DFT results

According to r2SCAN meta-GGA, CeVO4 in I41/amd has a bulk modulus of 109 GPa. When it is measured, the bulk modulus is 125 GPa (zircon, powder, 300 K, high-pressure synchrotron XRD). At the RPBE level, cubic barium zirconate in Pm$\bar{3}$m, no. 221 shows a bulk modulus of 139 GPa. At the r2SCAN+rVV10 level, AlB2-type HfB2 in P6/mmm shows a bulk modulus of 260 GPa. Experimentally, it has a bulk modulus of 222 GPa. At the RPBE level, rock salt rubidium iodide in Fm$\bar{3}$m, no. 225 shows a bulk modulus of 7 GPa. In experiments on it, the bulk modulus is 10.6 GPa (300 K). According to GGA-PBEsol, orthorhombic perovskite samarium scandate has a bulk modulus of 176 GPa. At the DFT-LDA level, thallium arsenic selenide (Tl$_{3}$AsSe$_{3}$) in R3m, no. 160 shows a bulk modulus of 30 GPa. According to AFQMC, under hydrostatic pressure, cubic magnesium silicide (structure from r2SCAN relaxation) (remark: in a supercell of 12 atoms, carried to the infinite crystal by the RPA) has a bulk modulus of 57 GPa. Experiment gives it a bulk modulus of 55 GPa (Voigt average from measured stiffnesses). According to vdW-DF2, zinc blende gallium antimonide has a bulk modulus of 32 GPa. Experiment gives it a bulk modulus of 56 GPa (polycrystal, 298 K). According to PBE0, alpha-arsenic telluride has a bulk modulus of 15 GPa. As measured, it has a bulk modulus of 24 GPa (powder, high-pressure X-ray diffraction). At the optB86b-vdW level, alpha-ferric oxide shows a bulk modulus of 177 GPa. Experiment gives Fe2O3 (R-3c) a bulk modulus of 206.6 GPa (hematite, 298 K, adiabatic). At the GGA-PBEsol level, yttrium gallium garnet (Y$_{3}$Ga$_{5}$O$_{12}$) in Ia$\bar{3}$d, no. 230 shows a bulk modulus of 169 GPa. When it is measured, the bulk modulus is 175 GPa (garnet, single crystal, from measured elastic constants, Brillouin scattering). At the HSE06+D3 level, α-tungsten monoboride shows a bulk modulus of 397 GPa. Experiment gives it a bulk modulus of 381 GPa (powder, radial X-ray diffraction in a diamond anvil cell to 36 GPa). At the B3LYP level, wurtzite GaN in P63mc shows a bulk modulus of 183 GPa. When it is measured, the bulk modulus is 188 GPa (hexagonal). At the r2SCAN meta-GGA level, rock salt strontium oxide shows a bulk modulus of 94 GPa. In the lab, it shows a bulk modulus of 91 GPa (powder, high-pressure X-ray diffraction). According to PBE+D3, marcasite-type FeSe2 in Pnnm has a bulk modulus of 131 GPa. In experiments on FeSe2 (Pnnm), the bulk modulus is 114.1 GPa (marcasite type (ferroselite), single crystal, 298 K, third-order Birch-Murnaghan fit, pressure derivative fixed at 4.6, X-ray diffraction under pressure). According to optB86b-vdW, ferroelectric sodium nitrite has a bulk modulus of 29 GPa. When it is measured, the bulk modulus is 21.9 GPa (single crystal, diamond-anvil single-crystal XRD). At the rVV10 level, beta-HfB$_{2}$O$_{5}$ shows a bulk modulus of 223 GPa. In the lab, it shows a bulk modulus of 223 GPa (single crystal, synchrotron single-crystal X-ray diffraction in a diamond anvil cell). At the PBEsol, Reuss's bound at 300 K, on the crystal relaxed again in that level, nickel (Ni) in Fm$\bar{3}$m, no. 225 shows a bulk modulus of 218 GPa. As measured, Ni (Fm-3m) has a bulk modulus of 177 GPa (fcc). According to r2SCAN, Reuss's bound at 300 K, RbTi$_{2}$P$_{3}$O$_{12}$ in R$\bar{3}$c, no. 167 has a bulk modulus of 123 GPa. In experiments on RbTi2P3O12 (R-3c), the bulk modulus is 104 GPa (R-3c, single crystal, high-pressure single-crystal XRD). According to GGA-PBE, rhombohedral boron carbide in R$\bar{3}$m, no. 166 has a bulk modulus of 226 GPa. In experiments on it, the bulk modulus is 253.7 GPa (298 K). According to AM05, wolframite-type indium tantalate has a bulk modulus of 178 GPa. When InTaO4 (P2/c) is measured, the bulk modulus is 179 GPa (wolframite). According to PBE, Reuss's bound, as under hydrostatic pressure, trippkeite copper(II) metaarsenite has a bulk modulus of 9 GPa. According to r2SCAN+rVV10, rock salt potassium fluoride has a bulk modulus of 38 GPa. When KF (Fm-3m) is measured, the bulk modulus is 30.2 GPa (NaCl structure). According to MS2, PbFeO$_{4}$B in Pnma, no. 62 has a bulk modulus of 85 GPa.